DFT results

| Compound | Space group | System | lab value | Functional | Remark | Cell volume per atom [Å³ per atom] |
|---|---|---|---|---|---|---|
| Pb2ZrSnO6 | P4/mmm | - | - | r2SCAN | - | 14 |
| ordered Ge0.2Si0.8C | R3m | at 2.5 GPa | - | SevenNet-l3i5 (machine-learned potential) | - | 11 |
| hexagonal BaZrSe3 | P63/mmc | - | - | MACE-MPA-0 (machine-learned potential) | - | 30 |
| LaIrGe3 | I4mm | - | - | MACE-MPA-0 (machine-learned potential) | - | 20 |
| ordered SrZr0.5Hf0.5O3 | P4/mmm | - | - | MACE-MPA-0 (machine-learned potential) | - | 14 |
| CaZn3O4 | C2/m | - | - | SevenNet-l3i5 (machine-learned potential) | - | 11 |
| Fe7Pt8Ni | Cmmm | -1% biaxial strain in the (001) plane | - | PBEsol | - | 13 |
| TiTa2NbC4 | Cmmm | -1.6% biaxial strain in the (001) plane | - | MACE-MPA-0 (machine-learned potential) | - | 11 |
| BaTi2ZrO6 | R32 | at 6 GPa | - | PET-OMat-S (machine-learned potential) | - | 12 |
| Pb2CuO3 | Immm | - | - | PBEsol | - | 15 |
| SiSn | Imm2 | +1.2% biaxial strain in the (001) plane | - | LDA | - | 26 |
| Ge2Bi2Te5 | R3m | +1% biaxial strain in the (0001) plane | - | rev-vdW-DF2 | - | 32 |
| ordered AlSb0.5As0.5 | R3m | - | - | PBE | - | 27 |
| HfWO4 | P21/c | -0.5% uniaxial strain along [010] | - | PBE | - | 12 |
| MgCo6Sn6 | P6/mmm | - | - | PBEsol | - | 16 |
| Zn4SSe3 | Pm | - | - | PBEsol | - | 22 |
| Mn2CuZn | P4/mmm | - | - | PET-OMat-S (machine-learned potential) | not the ground state | 13 |
| CsCl-type NiMn | - | - | volume 13.23 Å³/atom (diffraction) | PET-OMat-S (machine-learned potential) | - | 12 |
| Ni9Al3C | P4/mmm | - | - | PBE | - | 11 |
| HfPdAl | F-43m | - | - | optB88-vdW | - | 20 |
| CuAlNF | P3m1 | - | - | BLYP | - | 13 |
| Cu4BN2Cl | P4/mmm | - | - | optB88-vdW | - | 13 |
| ordered Sb2Se0.75Te0.25 | P3m1 | -1.2% biaxial strain in the (0001) plane | - | PBE | - | 30 |
| W4MoN5 | P-6m2 | +2% biaxial strain in the (0001) plane | - | PBEsol | - | 10 |